First-principles data

antiperovskite MgCo3C (space group Pm-3m) by LDA -> volume 10.0 Å³/atom
TiNbN2 (space group P4/mmm) by r²SCAN -> density of states within about 0.2 eV of the Fermi level 0.442 states/eV per atom, mean Fermi velocity 8.084 10⁵ m/s
RuIr (space group Cmmm) by PBE -> net magnetic moment 0.44 μB/atom
In3AlO6 (space group R3), +1.5% uniaxial deformation along [1-100] by PBEsol -> lattice constant a 5.389 Å, lattice constant c 14.01 Å, density 6.678 g/cm³, mean distance to the nearest neighbour 1.997 Å, shortest distance from Al to its first shell of neighbours 1.909 Å, longest distance from Al to its first shell of neighbours 1.998 Å
Al5B2P7 (space group Imm2), +1.5% biaxial strain in the (001) plane by PBE -> mean electron effective mass 0.36 m_e
GaAl2BN4 (space group P3m1) by LDA (remark: doubtful) -> hole mass (harmonic mean over directions) 0.513 m_e
MnO (space group R-3m), -0.5% (0001) biaxial strain by PBEsol -> volume 10.4 Å³/atom; vs observed: unstrained MnO (Fm-3m): volume = 10.97 Å³/atom (diffraction)
Hf2SnGeO8 (space group Cmmm), +0.75% biaxial strain in the (010) plane by rev-vdW-DF2 -> mean electron effective mass 0.33 m_e
BaSe3 (space group P-421m), +3% uniaxial deformation along [100] by GW (G0W0 from PBE) -> calculated band gap 1.74 eV; vs observed: unstrained BaSe3 (P-421m): band gap = 1.6 eV (powder, optical absorption edge)
MoSSe, sheet by r²SCAN (remark: doubtful) -> ionization energy 6.22 eV
Ni2CuSn (space group P3m1), -3% (0001) biaxial strain by r²SCAN -> volume 12.5 Å³/atom; vs observed: unstrained Ni2CuSn (Fm-3m): volume = 13.05 Å³/atom (diffraction)
TiBr2 (space group Fm-3m) by PBEsol -> elastic Debye temperature 265.2 K
BiTaO4 (space group Cmmm) by PBEsol -> volume 14.1 Å³/atom; vs observed: BiTaO4 (Pnna): volume = 13.72 Å³/atom (diffraction)
ZnHgSeTe (space group P3m1) by PBEsol -> lowest optical phonon at the zone centre (negative if imaginary) 28.72 cm⁻¹
EuSnO2Cl2 (space group P4mm) by PBEsol -> density 6.044 g/cm³, mean distance to the nearest neighbour 2.463 Å, lattice constant a 3.793 Å, lattice constant c 7.136 Å, mean distance from the Sn site to its 4 nearest neighbours 2.136 Å
Cd3ZnS4 (space group P-43m), +1% (001) biaxial strain by PBE+D3 (remark: without LO-TO splitting) -> highest zone-center phonon frequency 309 cm-1
Mo2S3Se (space group P3m1), +1% [11-20] uniaxial strain, lateral dimensions fixed by PBE+D3(BJ) (remark: without LO-TO splitting) -> highest zone-center phonon frequency 459 cm-1
HfZrW2Cr2 (space group Imm2), +1.6% uniaxial strain along [010], other dimensions held by PBEsol -> mean distance to the nearest neighbour 2.708 Å, shortest distance from W to its first shell of neighbours 2.588 Å, longest distance from W to its first shell of neighbours 2.678 Å
Mn3SSe2 (space group C2/m), +4.5% (010) biaxial strain by PBEsol -> volume 18.7 Å³/atom
Al4N2PAs (space group Imm2) by PBE+D3(BJ) -> formation energy 0.30 eV/atom
LuAl3O6 (space group R3) by PBE (remark: doubtful: it includes the strain energy of another functional's geometry) -> formation energy -3.20 eV/atom
PtSeTe (space group P3m1) by PET-OMAD-S (machine-learned potential) (remark: doubtful: it includes the strain energy of another functional's geometry) -> formation energy -0.38 eV/atom
Pt2Ni2GeSi3 (space group Pm) by MACE-MPA-0 (machine-learned potential) -> formation energy -0.53 eV/atom
CaCl2 (space group Fm-3m) by PET-MAD-S 1.6 (machine-learned potential) -> formation energy -2.71 eV/atom; vs observed: CaCl2 (Pnnm): formation enthalpy = -795.8 kJ/mol